Calculated properties

formula; space group; system; method; remark; highest zone-center phonon frequency [cm-1]; experimental value
ScAu4; I4/m; -; HSE06; without LO-TO splitting; 216; -
tetragonal Cd2RuHf3; P4/mmm; -; PET-OMat-S (machine-learned potential); without LO-TO splitting; 164; -
orthorhombic PtW; Pmma; -; PBEsol; without LO-TO splitting; 186; -
half-Heusler TiCoSb; F-43m; -3% uniaxial strain along [110]; PBEsol; without LO-TO splitting; 279; unstrained TiCoSb (half-Heusler, F-43m): highest zone-centre phonon 264 cm⁻¹ (300 K, Raman spectroscopy)
rhombohedral PbVO2; R-3m; +2% uniaxial strain along [11-20]; PBEsol; without LO-TO splitting; 487; -
YSnN2; R-3m; -; PET-OMat-S (machine-learned potential); without LO-TO splitting; 449; -
orthorhombic ordered Mg0.75Zn0.25O; Pmmm; at 16 GPa; PBEsol; without LO-TO splitting; 616; -
LaLuY2O6; Pm; +0.5% uniaxial strain along [100]; r2SCAN; without LO-TO splitting; 585; -
MgBeZn2O4; I-42m; -; PBE0; without LO-TO splitting; 651; -
tetragonal cadmium gallate; P-42m; -1.2% biaxial strain in the (001) plane; r2SCAN; without LO-TO splitting; 690; -
monoclinic ordered AgGaS1.5Te0.5; C2; +1.5% biaxial strain in the (010) plane, other dimensions held; PBEsol; without LO-TO splitting; 320; -
tetragonal BiLiOSe; P4/nmm; -; LDA; without LO-TO splitting; 478; -